First-principles data

Within DFT (r2SCAN), beta-silicon nitride is found to have a polaron effective mass m_p* (holes) of 1.6 m0.
Within DFT (r2SCAN), Au-197 Moessbauer spectrometry of hexagonal YbAuSb [P6_3mc, hexagonal] is found to have an Au Mössbauer ΔE_Q of 1.18 mm/s, a principal EFG component V_zz at the Au site of 11.1 ×10²¹ V/m² and an Au-site field-gradient asymmetry parameter of 0.00.
Valence-band holes in double perovskite Sr2YSbO6 was studied in HSE06+SOC (remark: The holes are so heavy that they may hop rather than move in bands, which the calculation assumes), where its max. power factor/τ (T = 900 K) equals 26 ×10¹⁰ W/(m K² s).
orthorhombic V2Pd5Au [Pbam, orthorhombic] was studied in DFT (r2SCAN), where its principal EFG component V_zz at the Au site equals -11.7 ×10²¹ V/m² and its Au-site field-gradient asymmetry parameter equals 0.01.
When CrO2 (P42/mnm) is measured, the spin stiffness is 112.3 meV Å² (assuming an isotropic stiffness, from the magnetisation by Bloch's law). Within DFT (r2SCAN), rutile chromium dioxide [P4_2/mnm, tetragonal] is found to have a spin-wave exchange stiffness D of 378 meV Å² and a micromagnetic exchange stiffness of 11 pJ/m.
tetragonal FeRh3Pt2 [P4/mmm, tetragonal] was studied in r²SCAN+SOC, where its orbital moment of Fe with magnetisation in the [−0.30 0.30 1] direction equals 0.044 Bohr magnetons, its orbital moment of Pt with magnetisation in the [−0.30 0.30 1] direction equals 0.041 Bohr magnetons, its m_orb(Fe) for M ∥ [110] equals 0.046 Bohr magnetons and its m_orb(Pt) for M ∥ [110] equals 0.037 Bohr magnetons.
Within DFT (r2SCAN), Ir-193 Moessbauer spectrometry of tetragonal La5Ir2AuIn2 [P4/mbm, tetragonal] is found to have an Ir Mössbauer ΔE_Q of -4.93 mm/s, a principal EFG component V_zz at the Ir site of -31.6 ×10²¹ V/m² and an Ir-site field-gradient asymmetry parameter of 0.26.
monoclinic RbIrF5 [C2/c, monoclinic] was studied in DFT (r2SCAN), where its Ir quadrupolar coupling magnitude equals 228 MHz and its highest Ir NQR frequency equals 116 MHz.